Computed values

| Compound | Symmetry | System | Method | Mean atomic volume [A^3/atom] | measured |
|---|---|---|---|---|---|
| trigonal Li2CaTe2 | No. 164 | NSP calculation | r²SCAN | 26.7 | - |
| π-TmBO3 | - | - | r²SCAN | 10.4 | TmBO3 (P63/mcm): volume 10.88 Å³/atom (diffraction) |
| orthorhombic BiBeSiBO6 | No. 29 | - | r²SCAN | 10.5 | - |
| BaFe2Ge2 | I4/mmm | - | r²SCAN | 21.7 | - |
| orthorhombic Na4Ca4Mn8Sn3Sb5 | No. 25 | - | r²SCAN | 24.7 | - |
| orthorhombic MoRhSi | No. 62 | - | r²SCAN | 13.9 | - |
| cubic Ta2WTc | No. 225 | - | r²SCAN | 16.4 | - |
| tetragonal Cs3AgMgSe2I2 | No. 119 | - | r²SCAN | 37.1 | - |
| Zr4N4SeBr2 | R-3m | - | r²SCAN+D4 | 17.3 | - |
| GaAlN2 | I-42d | - | r²SCAN | 10.9 | - |
| NaAsTe2 | I41md | - | r²SCAN | 29.4 | - |
| AgAuSiSe3 | Cc | - | r²SCAN+rVV10 | 24.3 | - |
| triclinic Ca2AgO3 | No. 2 | - | r²SCAN | 13.6 | - |
| MgMn4Be10As10 | C2/m | - | r²SCAN | 15.7 | - |
| orthorhombic Ra2U2O7 | No. 74 | - | r²SCAN+U | 18.0 | - |
| CdSc8Hf3Zr4N16 | R3m | - | r²SCAN | 11.7 | - |